Simulation summary

| Formula | Space group | Case | experiment | Method | Remark | Result |
|---|---|---|---|---|---|---|
| cubic Si<sub>7</sub>Ge | P-43m | (001) in-plane biaxial strain of -2.4% | - | HSE06@PBE | - | calculated direct gap E<sub>g</sub>,dir 0.741 eV |
| CrB-type SrSi | Cmcm | +1.2% biaxial strain in the (100) plane | unstrained SrSi (Cmcm): volume = 27.64 Å³/atom (diffraction) | DFT (PBE) | - | atomic volume 28.2 Å^3/atom |
| orthorhombic PtNiGeSi | Pmn2<sub>1</sub> | (100) in-plane biaxial strain of +1.5% | - | DFT (PBEsol) | - | longest Ni bond length in the first coordination shell 2.960 angstrom; strain component in the direction normal to (100) -1.761 % |
| PtCu3Al6 | Pm | -1% uniaxial strain along [001] | - | DFT (PBEsol) | - | DOS within ~0.2 eV of E<sub>F</sub> 0.262 states/eV per atom; total energy per atom referenced to zero strain 0.767 meV atom⁻¹; σ<sub>uniaxial</sub> (tensile > 0) -1.626 GPa |
| rhombohedral LaAgSeTe | R3m | P = 2 GPa | - | PBE+D3(BJ) | doubtful: the cells may differ in a second way, such as a distortion that only some of them made, so their differences needn't come from the stated change | crystal density 7.022 g/cm3; average nearest-neighbor distance 2.812 angstrom; shortest Ag–X distance (X in the first shell) 2.753 angstrom; longest Ag bond length in the first coordination shell 2.753 angstrom; relative volume change -2.527 % |
| rhombohedral Ga<sub>5</sub>PAs<sub>4</sub> | R3m | (0001) in-plane biaxial strain of +1.5% | - | PET-OMat-S (machine-learned potential) | - | atomic volume 23.8 Å^3/atom |
| trigonal In<sub>6</sub>PN<sub>5</sub> | P31m | - | - | PET-OMAD-S (machine-learned potential) | - | lowest optical phonon frequency at Γ (imaginary shown as negative) 73.08 1/cm |
| monoclinic TaVSe<sub>5</sub> | Pm | - | - | HSE03 | - | calculated energy band gap 0.59 eV |
| TaNbW2 | C2/c | - | - | optB88-vdW | - | ΔE<sub>f</sub> -0.06 eV atom⁻¹ |
| LaCo3B4O12 | R32 | - | - | DFT (PBEsol) | doubtful | harmonic average of the effective mass of holes over crystal directions 2.168 mₑ |
| MnPtNi6 | P4/mmm | - | - | DFT-LDA | - | magnetization M 0.80 Bohr magnetons per atom |
| orthorhombic Ta<sub>2</sub>O<sub>5</sub> | Pbam | - | Ta2O5 (Pmmm): volume = 12.73 Å³/atom (diffraction) | DFT (PBE) | - | atomic volume 17.9 Å^3/atom |
| LuYAl2O6 | #155 | -2% biaxial strain in the (0001) plane | - | DFT (PBE) | - | a-axis length 5.174 angstrom; length of lattice vector c 12.81 angstrom; crystal density 6.939 g/cm3; average nearest-neighbor distance 1.940 angstrom; shortest Lu–X distance (X in the first shell) 2.159 angstrom; longest Lu bond length in the first coordination shell 2.159 angstrom |
| rhombohedral SrTiO<sub>3</sub> | R3m | +2.25% equibiaxial strain in (11-20), other strain components zero | unstrained SrTiO3 (Pm-3m): refractive index = 2.409 (single crystal, at 589 nm); unstrained SrTiO3 (cubic perovskite, Pm-3m): electronic permittivity = 5.1 (single crystal, ellipsometry) | DFT (PBE) | doubtful: the cells may differ in a second way, such as a distortion that only some of them made, so their differences needn't come from the stated change | lowest optical phonon frequency at Γ (imaginary shown as negative) 90.17 1/cm; direction-averaged optical dielectric constant 5.521; polarization-averaged long-wavelength refractive index 2.350 |
| CdGa5P4 | R3m | - | - | SevenNet-0 (machine-learned potential) | - | ΔE<sub>f</sub> -0.28 eV atom⁻¹ |
| trigonal NbWSSe<sub>3</sub> | P3m1 | - | - | PBE+D3(BJ) | - | atomic volume 19.8 Å^3/atom |